DFT results

When ZnCN2 (space group I-4m2) is calculated with r2SCAN+rVV10, the G is 17 GPa and the Young's modulus is 48 GPa.

When titanium niobium antimonide (Ti5NbSb2) (space group P-4m2, No. 115) is calculated with GGA-PBE, the bulk modulus B is 127 GPa.

When W4Si8N16Se3 (space group Pc, No. 7) is calculated with r2SCAN+rVV10, the density is 5.57 g/cm^3, the energy relative to competing phases is 22 meV/atom and the energy of cohesion is 6.10 eV atom⁻¹.

We ran r2SCAN+U on cobalt palladium fluoride (CoPdF4) (space group I4_1md, No. 109) and found that its mean atomic volume is 12.9 Å3/atom.

When calcium beryllium oxide (CaBeO2) (space group P2_1/c, No. 14) is calculated with r²SCAN, the magnetic moment per atom is 0.00 μ_B/atom.

We ran r2SCAN+rVV10 on NaLuSi2O4(OH)4 (space group C2, No. 5) and found that its mean atomic volume is 9.1 Å3/atom.

We ran r2SCAN+U+rVV10 on MoCl5 (molybdenum pentachloride) (space group Pnna, No. 52) and found that its density is 3.06 g/cm^3 and its energy relative to competing phases is 19 meV/atom. Experimentally, MoCl5 (C2/m) has a density of 2928 kg/m³, or 2.928 g/cm³ (298 K).

We ran HSE06+D3 on α-titanium nitride iodide (space group Pmmn, No. 59) and found that its enthalpy of formation is -1.30 eV atom⁻¹.

We ran r²SCAN on ZnTe (zinc telluride) (space group P6_422, No. 181) and found that its density is 6.18 g/cm^3, its energy relative to competing phases is 161 meV/atom and its energy of cohesion is 2.28 eV atom⁻¹. In the lab, ZnTe (F-43m) shows a cohesive energy of 2.25 eV per atom (298 K). In the lab, ZnTe (cubic, F-43m) shows a density of 5.636 g/cm³ (single crystal, 298 K).

When GeTe2 (space group I-42d) is calculated with HSEsol, the enthalpy of formation is -0.03 eV atom⁻¹.

We ran r2SCAN+rVV10 on Ga3O4F (space group P-3, No. 147) and found that its enthalpy of formation is -2.25 eV atom⁻¹.

We ran r²SCAN on intermetallic HfAu2 (space group I4/mmm, No. 139) (no spin) and found that its G is 34 GPa and its Young's modulus is 94 GPa.

When lanthanum hafnium nitride (LaHfN2) (space group P4/nmm, No. 129) is calculated with r²SCAN, the mean atomic volume is 16.4 Å3/atom.

We ran r2SCAN0 on SrMgF4 (strontium magnesium fluoride) (space group Cmc2_1, No. 36) and found that its computed bandgap energy is 10.47 eV.

We ran r2SCAN+U+rVV10 on O'3-NaNiO2 (space group C2/m) and found that its computed minimum direct band gap is 1.01 eV.

We ran HSE on TiGeO4 (space group I4_1md, No. 109) and found that its computed minimum direct band gap is 3.16 eV.

When strontium iron vanadium oxide (Sr2FeVO6) (space group Fm-3m, No. 225) is calculated with r²SCAN, the enthalpy of formation is -2.71 eV atom⁻¹.

We ran diffusion Monte Carlo on cohesion (with LDA's fixed nodes, against r2SCAN+rVV10) on KBrO3 (potassium bromate) (space group R3m, No. 160) and found that its DMC correction to the cohesive energy is -0.20 eV atom⁻¹.

We ran r²SCAN on NaAl3Ge2O9 (space group P-3) and found that its enthalpy of formation is -2.54 eV atom⁻¹.

When YMoI4Br2 (space group C2, No. 5) is calculated with r2SCAN+rVV10 (remark: the magnetic order is undecided), the energy of the lowest non-ferromagnetic order relative to the ferromagnetic state is -8 meV per magnetic atom.

We ran r2SCAN+rVV10 on sodium copper hafnium selenide (NaCuHf2Se5) (space group Cmcm, No. 63) and found that its magnetic moment per atom is 0.00 μ_B/atom.

We ran HSE on Bi2Ge5Te8 (space group P-3m1, No. 164) and found that its computed bandgap energy is 0.78 eV.

When SrGa2Te4 (space group I422) is calculated with r²SCAN, the mean atomic volume is 33.5 Å3/atom. As measured, SrGa2Te4 (Cccm) has a volume of 32.54 Å³/atom (diffraction).

When intermetallic CaAu2Al2 (space group P4/nmm, No. 129) is calculated with r²SCAN, the bulk modulus B is 90 GPa.